First-principles data

| crystal | space group | theory | remark | result | experiment |
|---|---|---|---|---|---|
| Sr5LaV2O7N3 | P21 | HSE06 | - | calculated least direct gap 2.15 eV | - |
| olivine-type Ca2SiS4 | - | HSE06 | - | calculated least direct gap 4.26 eV; density 2.25 g/cm³; energy above competing phases -37 meV/atom | - |
| LaAuI2 | C2/m, No. 12 | HSE06 | - | calculated least direct gap 2.02 eV; calculated band gap with spin-orbit coupling 1.76 eV | - |
| Be(BH4)F | Cmc21, No. 36 | HSE06 | - | calculated least direct gap 7.78 eV | - |
| BaCuScTe2S | Cmcm | HSE06+D3 | - | calculated least direct gap 1.46 eV; calculated band gap with spin-orbit coupling 0.73 eV; density 5.98 g/cm³; energy above competing phases 24 meV/atom | - |
| Hg2ZnTe3 | Cc | HSE06+D3 | - | calculated least direct gap 0.77 eV; calculated band gap with spin-orbit coupling 0.48 eV; density 7.51 g/cm³; energy above competing phases 3 meV/atom | - |
| PrScS3 | Pnma, No. 62 | HSE06 | 4f levels left out | calculated least direct gap 2.85 eV | - |
| SrAl2O4 | P21, No. 4 | HSE06 | - | calculated least direct gap 6.10 eV | band gap 6.5 eV |
| Ba13Hg2Te13 | I4/mmm, No. 139 | r2SCAN | - | calculated least direct gap 1.78 eV | - |
| Ga8O11F2 | C2/m, No. 12 | HSE06 | - | calculated least direct gap 4.36 eV; calculated band gap with spin-orbit coupling 4.36 eV | - |
| 2H-AlP | - | HSE06 | - | calculated least direct gap 3.22 eV | AlP (zincblende, F-43m): smallest direct gap 3.63 eV (4 K, optical) |
| Cd4Al6O13 | Iba2, No. 45 | HSE06 | - | calculated least direct gap 3.15 eV; calculated band gap with spin-orbit coupling 3.15 eV | - |